the Co-Al compound Co<sub>2</sub>Al<sub>5</sub> (No. 166) was studied in GGA-PBEsol, where its volume equals 14 Å³/atom. Experiment gives Co2Al5 (P63/mmc) a volume of 13.67 Å³/atom (diffraction).
ZrSe2 (R-3m) was studied in HSE06+D3, where its volume equals 27 Å³/atom.